{"formula": "Na2TaNbO6", "sg": "#148", "xc": "DFT-PBE", "calculated band gap [eV]": 2.3}
{"formula": "Ge2SSe", "case": "sheet, +1% biaxial strain in its plane", "xc": "HSE06@PBE", "calculated band gap [eV]": 1.6}
{"formula": "AlBNAs", "sg": "#160", "case": "under an applied pressure of 1 GPa", "xc": "LAK", "density of states within about 0.2 eV of the Fermi level [states/eV per atom]": 0.142}
{"formula": "Sn2Ge2SeTe3", "case": "isolated sheet, isotropic in-plane strain of +1.6%", "xc": "HSE03", "remark": "doubtful", "ionization potential [eV]": 4.3}
{"formula": "AlNO4", "sg": "#152", "case": "shear strain of +1.5% between the [0001] and [1-100] directions", "xc": "GLLB-SC", "mean electron effective mass [electron masses]": 0.65}
{"formula": "CdInAlO4", "sg": "#160", "case": "biaxial ε∥ = -1.6%, (11-20) plane", "xc": "DFT-PBEsol", "energy relative to the unstrained cell [meV/atom]": 4.669, "mean in-plane stress, positive in tension [GPa]": -3.681}
{"formula": "Cd3Zn3S5Se", "sg": "Cm", "xc": "optB88-vdW", "hole mass (harmonic mean over directions) [m_e]": 0.358}
{"formula": "L12 Ni3Fe", "sg": "Pm-3m", "case": "+1% biaxial strain in the (001) plane", "xc": "EAM (force field)", "volume [Å³ per atom]": 11, "observed": "unstrained Ni3Fe (Pm-3m): volume 11.14 Å³/atom (diffraction)"}
{"formula": "InGa2AlP4", "sg": "Cm", "xc": "MACE-MPA-0 (machine-learned potential)", "volume [Å³ per atom]": 22}
{"formula": "Al6O", "sg": "#166", "xc": "DFT (r2SCAN)", "density [g/cm³]": 1.967, "mean distance to the nearest neighbour [Å]": 2.121, "lattice constant a [Å]": 7.367, "lattice constant c [Å]": 19.17, "mean distance from the Al site to its first shell of neighbours [Å]": 2.539}
{"formula": "ordered AlP0.5As0.5", "sg": "#156", "xc": "PBE+D4", "volume [Å³ per atom]": 21}
{"formula": "ordered Si0.5Sn0.5", "sg": "#216", "xc": "WC", "hole mass (harmonic mean over directions) [m_e]": 0.084}
{"formula": "indium bismuthide", "sg": "#194", "xc": "WC", "bulk modulus [GPa]": 48}
{"formula": "RbBr", "sg": "Pm-3m", "case": "+1% biaxial strain in the (001) plane", "xc": "optB88-vdW", "calculated band gap [eV]": 4.1, "observed": "unstrained RbBr (Fm-3m): band gap 7.7 eV (single crystal)"}
{"formula": "IrCu", "sg": "#187", "case": "-2.25% uniaxial strain parallel to [1-100]", "xc": "PET-MAD-S 1.6 (machine-learned potential)", "energy relative to the unstrained cell [meV/atom]": 7.136, "uniaxial stress, positive in tension [GPa]": -7.847}
{"formula": "BiVAl2O6", "sg": "#146", "xc": "DFT-PBEsol", "formation energy [eV per atom]": -2.3}
{"formula": "KScTi2O6", "sg": "P4/mmm", "xc": "SevenNet-l3i5 (machine-learned potential)", "lowest optical phonon at the zone centre (negative if imaginary) [cm⁻¹]": -272.0}
{"formula": "WMoSeTe3", "sg": "#156", "xc": "DFT (LDA)", "hole mass (harmonic mean over directions) [m_e]": 1.375}
{"formula": "dimolybdenum nitride", "sg": "#141", "case": "biaxial ε∥ = -2%, (001) plane", "xc": "MACE-MPA-0 (machine-learned potential)", "volume [Å³ per atom]": 12, "observed": "unstrained Mo2N (I41/amd): volume 11.76 Å³/atom (diffraction)"}
{"formula": "Sr2BiTaO6", "sg": "#148", "case": "biaxial ε∥ = +1%, (0001) plane", "xc": "DFT-PBEsol", "remark": "without LO-TO splitting", "highest zone-center phonon frequency [cm⁻¹]": 743}
{"formula": "Al2BiSe4", "sg": "#126", "xc": "DFT (r2SCAN)", "volume [Å³ per atom]": 28}
{"formula": "orthorhombic silicon diselenide", "case": "biaxial ε∥ = +1.5%, (100) plane", "xc": "r2SCAN+D3(BJ)", "lowest optical phonon at the zone centre (negative if imaginary) [cm⁻¹]": 51.41}
{"formula": "Al4P2AsSb", "sg": "#25", "case": "biaxial ε∥ = -3%, (010) plane", "xc": "DFT (r2SCAN)", "volume [Å³ per atom]": 22}
{"formula": "YPtZn", "sg": "#107", "case": "shear strain of +2.25% between the [001] and [100] directions", "xc": "DFT-PBEsol", "mean distance to the nearest neighbour [Å]": 2.769, "shortest distance from Y to its first shell of neighbours [Å]": 2.821, "longest distance from Y to its first shell of neighbours [Å]": 3.021}
{"formula": "K2TaNbO6", "sg": "#38", "case": "biaxial ε∥ = +0.75%, (001) plane", "xc": "hybrid DFT (HSE06)", "calculated smallest direct gap [eV]": 3.130}
{"formula": "Ti4AlC2Sn", "sg": "#187", "case": "shear strain of +6.75% between the [11-20] and [0001] directions", "xc": "DFT-PBEsol", "mean distance to the nearest neighbour [Å]": 2.265, "shortest distance from Sn to its first shell of neighbours [Å]": 2.842, "longest distance from Sn to its first shell of neighbours [Å]": 3.092}
{"formula": "GeSi3C4", "sg": "P3m1", "case": "-1.5% biaxial strain in the (0001) plane, other dimensions held", "xc": "DFT (LDA)", "energy relative to the unstrained cell [meV/atom]": 9.449, "mean in-plane stress, positive in tension [GPa]": -9.741}
{"formula": "RuCo2NiSi8", "sg": "#8", "case": "+2% uniaxial strain parallel to [001]", "xc": "GFN1-xTB (tight binding)", "volume [Å³ per atom]": 15}
{"formula": "alpha-quartz silica", "sg": "#154", "case": "under an applied pressure of 4 GPa", "xc": "non-SCC DFTB (tight binding)", "volume [Å³ per atom]": 11, "observed": "SiO2 (P3221) at ambient pressure: volume 12.56 Å³/atom (diffraction)"}
{"formula": "Fe2HfSi2", "sg": "#57", "case": "biaxial ε∥ = -4.5%, (100) plane", "xc": "DFT-PBE", "volume [Å³ per atom]": 12}
{"formula": "ordered Sn0.3Ge0.4Si0.3", "sg": "#160", "case": "shear strain of +3.6% between the [1-100] and [0001] directions", "xc": "PET-OMat-S (machine-learned potential)", "energy relative to the unstrained cell [meV/atom]": 3.288, "shear stress [GPa]": 1.095}
{"formula": "LiZrNbCu", "sg": "#25", "xc": "RPBE", "calculated band gap [eV]": 0.0}